First-principles data

Q: What does DFT (PBEsol) give for Al3Ga5N8 (P3m1) (-0.5% uniaxial deformation along [1-100])?
A: The V/N is 11.0 Å³ per atom.

Task: estimate the WC result for GeSiO4 (P6_3) (P = 6 GPa).
Answer: V/N 14.9 Å³ per atom

Task: estimate the MACE-MPA-0 (machine-learned potential) result for RuBiO3 (R3c) ((0001) plane strained biaxially by +1%).
Answer: V/N 12.8 Å³ per atom

Task: estimate the r2SCAN meta-GGA result for Os2ThSi2 (I4/mmm) (remark: without LO-TO splitting).
Answer: ω_max(Γ) 398 cm-1

Task: estimate the LAK result for rock-salt NaBr.
Answer: effective mass of electrons 0.33 m_e

Task: estimate the PET-OMat-S (machine-learned potential) result for Sn6Cu5Au (P-3m1) ((10-10) plane strained biaxially by +3%).
Answer: energy relative to the unstrained structure 10.10 meV atom⁻¹ and average in-plane stress (σxx + σyy)/2 (tensile > 0) 2.563 GPa

Q: What does DFT (PBE) give for a sheet of InS (+1.5% uniaxial strain in its plane, at right angles to a shortest lattice vector, other dimensions held)?
A: The mean distance to the closest neighbouring atom is 2.556 Å, the vertical height h between the lowest and highest atoms is 5.152 Å, the shortest S–neighbor distance in the first coordination shell is 2.556 Å and the maximum distance from S to its first-shell neighbors is 2.563 Å.

Task: estimate the SevenNet-l3i5 (machine-learned potential) result for BaRhAgAs2 (I-4m2) (+1.5% biaxial strain in the (001) plane).
Answer: energy relative to the unstrained structure 1.322 meV atom⁻¹ and average in-plane stress (σxx + σyy)/2 (tensile > 0) 0.623 GPa

Task: estimate the PW91 result for Ni2MnSi (Fm-3m).
Answer: spin polarisation near the Fermi level -26.10 % and maximum atom-resolved spin moment 3.140 μ_B

Q: What does DFT (PBE) give for wurtzite BAs ((0001) plane strained biaxially by +1%) (remark: without LO-TO splitting)?
A: The ω_max(Γ) is 679 cm-1.
Measurements on unstrained BAs (zinc blende, F-43m) find a highest zone-centre phonon of 697.7 cm⁻¹ (single crystal, Raman spectroscopy).

Task: estimate the PET-MAD-S 1.6 (machine-learned potential) result for Zr3Ta2CN4 (I4/mmm) (remark: without LO-TO splitting).
Answer: ω_max(Γ) 573 cm-1

Task: estimate the SevenNet-l3i5 (machine-learned potential) result for Ta2H (C2/m).
Answer: V/N 12.9 Å³ per atom

Task: estimate the PET-OMat-S (machine-learned potential) result for Al3Ta2Sc2 (P6/mmm) ((0001) plane strained biaxially by +0.5%).
Answer: V/N 18.5 Å³ per atom

Task: estimate the PET-OMat-S (machine-learned potential) result for Pt2Sr3S7 (C2/m) (P = 1 GPa).
Answer: V/N 22.1 Å³ per atom

Task: estimate the GFN1-xTB (tight binding) result for an atomically thin sheet of NbSe2.
Answer: min. optical phonon freq. at Γ (imag. as negative) 111.1 cm-1

Task: estimate the DFT (PBE) result for rock-salt LiBr (P = 0.5 GPa).
Answer: calculated minimum direct band gap 4.890 eV
Measurements on LiBr (rock salt, Fm-3m) at ambient pressure find a band gap of 7.6 eV (mostly low-temperature values).

Q: What does DFT (PBE) give for Cu2ScGaO4 (P-3m1)?
A: The formation energy per atom is -1.81 eV atom⁻¹.

Q: What does DFT (PBEsol) give for ZrTiSi2O8 (P321) (P321 order with 100% unlike pairs) (remark: doubtful: it includes the strain energy of another functional's geometry)?
A: The relative energy E_rel (reference: P3 ordering) is -0.011 meV atom⁻¹.

Task: estimate the DFT (PBEsol) result for In3PAs2 (P3m1) (remark: doubtful).
Answer: elastic stiffness c44 23.63 GPa, Poisson's ratio (Hill) 0.312, empirically predicted hardness HV 3.823 GPa, longitudinal sound velocity vl (polycrystalline) 4.172 km s⁻¹, transverse elastic wave velocity in the polycrystal 2.180 km s⁻¹ and θD from elastic constants 241.2 K

Task: estimate the DFT (PBE) result for SnHfSrPbO6 (Pmmm) (P = 6 GPa).
Answer: min. optical phonon freq. at Γ (imag. as negative) -159.4 cm-1

Q: What does DFT (PBEsol) give for Nb3WO8 (Immm)?
A: The lattice constant a is 5.660 Å, the b-axis length is 6.967 Å, the cell parameter along the c axis is 6.990 Å, the mass density is 7.116 g/cm³, the mean distance to the closest neighbouring atom is 1.998 Å and the shortest Nb–neighbor distance in the first coordination shell is 1.996 Å.

Task: estimate the DFT (PBE) result for ferroelectric NaNO2 (remark: without LO-TO splitting).
Answer: ω_max(Γ) 1316 cm-1
Measurements on it find a highest zone-centre phonon of 1320 cm⁻¹ (ferroelectric, 298 K, A1 internal mode nu1, only TO modes listed).

Task: estimate the DFT (PBEsol) result for NbPb2ScO6 (Pmm2) ([010]–[001] shear strain: +4.5%) (remark: doubtful: the cells may differ in a second way, such as a distortion that only some of them made, so their differences needn't come from the stated change).
Answer: calculated band gap 2.37 eV
Experiment gives unstrained NbPb2ScO6 (alloy, Pm-3m) a band gap of 3.2 eV (optical absorption edge).

Q: What does DFT (PBEsol) give for TiSi2O6 (C222) ((001) plane strained biaxially by -1.5%)?
A: The lattice constant a is 5.078 Å, the b-axis length is 9.292 Å, the cell parameter along the c axis is 5.934 Å, the mass density is 2.372 g/cm³, the mean distance to the closest neighbouring atom is 1.640 Å and the shortest Ti–neighbor distance in the first coordination shell is 1.797 Å.

Task: estimate the PET-MAD-S 1.6 (machine-learned potential) result for MoHfCN (R3m).
Answer: min. optical phonon freq. at Γ (imag. as negative) 128.1 cm-1

Q: What does DFT (PBEsol) give for HMnO2 (Cmcm)?
A: The net magnetic moment μ is 1.00 μ_B/atom.

Task: estimate the HSE06 hybrid DFT result for CrAgO2 (C2/m).
Answer: maximum atom-resolved spin moment 2.867 μ_B

Q: What does MACE-MPA-0 (machine-learned potential) give for AlCoRuTa (P4mm) (P = 2 GPa)?
A: The V/N is 13.9 Å³ per atom.

Task: estimate the DFT (PBE) result for HfGeSi2N4O2 (P1) (on the lattice of TiGeSi2N4O2).
Answer: mean distance to the closest neighbouring atom 1.717 Å and avg. NN distance at the Hf site (4 neighbors) 2.013 Å

Q: What does Stillinger-Weber (force field) give for Zn2SSe (P-4m2)?
A: The G_Hill is 35.23 GPa, the Young's modulus (Voigt–Reuss–Hill average) is 92.76 GPa and the energy relative to the P3m1 phase is -1.91 meV atom⁻¹.

Task: estimate the DFT (PBE) result for monoclinic NbAlO4 (C2/m) (remark: doubtful).
Answer: effective mass of electrons 1.40 m_e

Task: estimate the PET-MAD-S 1.6 (machine-learned potential) result for V4CN3 (Pm-3m) (P = 7.5 GPa).
Answer: G_Hill 137.1 GPa, Young's modulus (Voigt–Reuss–Hill average) 355.6 GPa, elastic stiffness c11 612.2 GPa, elastic stiffness c12 131.6 GPa, elastic stiffness c44 92.45 GPa and Poisson's ratio (Hill) 0.297